Computed values

Ta3Au (P4/mmm), (110) surface plane, 7.1 Å film / GGA-PBEsol / surface energy σ: 2.37 J m⁻²
Zr2TiMo3N6 (P312), neutral Mo vacancy defect (Vac(Mo)) (site 1 of 3), 36-atom cell / r2SCAN-L / density of states within about 0.4 eV of the Fermi energy: 0.337 states/eV per atom
SrAuAs (P63/mmc), Ge substituting for As, 1 in 8 / r²SCAN (remark: doubtful) / ΔE_sub: 0.91 eV
Sr2TiRuO6 (Fm-3m) / MS-PBEl / density of states within about 0.4 eV of the Fermi energy: 0.226 states/eV per atom / degree of spin polarisation around EF: -87.15 % / largest local magnetic moment (spin contribution): 1.404 Bohr magnetons
In6CP2 (P-1) / HSE / density of states within about 0.4 eV of the Fermi energy: 0.233 states/eV per atom
Ge2STe (Cc) / TASK / calculated maximum gap around the Fermi energy: 0.778 eV / calculated electronic gap between occupied and empty levels: 0.778 eV
BaSn2O3 (Imma), (001) surface plane, 15.4 Å film / HSE12 / calculated minimum direct band gap: 1.969 eV
Au5In8Sb2 (Cm), neutral In vacancy defect (Vac(In)) (site 4 of 8), 45-atom cell / rev-vdW-DF2 (remark: doubtful) / density of states within about 0.4 eV of the Fermi energy: 0.343 states/eV per atom
In3GaP4 (I212121), neutral P-on-In antisite (site 2 of 3), 32-atom cell / HSEsol / calculated maximum gap around the Fermi energy: 0.456 eV / calculated electronic gap between occupied and empty levels: 0.000 eV / largest local magnetic moment (spin contribution): 0.033 Bohr magnetons [lab value: In0.75Ga0.25P (P63mc): band gap = 1.6 eV (nanostructure, 10 K, photoluminescence assigned to band-to-band emission)]
MgPbSe2 (R3m), (11-20) surface, 10.0 Å film / HSE / calculated electronic band gap: 2.30 eV
GaAlB2P4 (Cm) / HSE / calculated electronic band gap: 1.36 eV
CaLaCuTe3 (P2_1/m), (001) surface plane, 9.6 Å film / r2SCAN+rVV10 / ionization energy: 4.67 eV
Sr4Pd3Au5Sn2Ge6 (Fmm2) / r²SCAN / density of states within about 0.4 eV of the Fermi energy: 0.435 states/eV per atom / mixing energy relative to Sr2Pd4SnGe3 and Sr2Au4SnGe3 in the P-4m2 structure: 1.967 meV/atom
PrCu2Ge2 (I4/mmm), (100) surface plane, 4.1 Å film / PBEsol+SOC / surface energy σ: 1.43 J m⁻²
PtAs (P-3m1), Cu dopant on a Pt site (Cu(Pt)), 1 in 18 / TM / density of states within about 0.4 eV of the Fermi energy: 0.393 states/eV per atom
CaIrIn2 (Cmcm), (010) surface plane, 10.4 Å film / r²SCAN (remark: doubtful) / density of states within about 0.2 eV of the Fermi energy: 0.462 states/eV per atom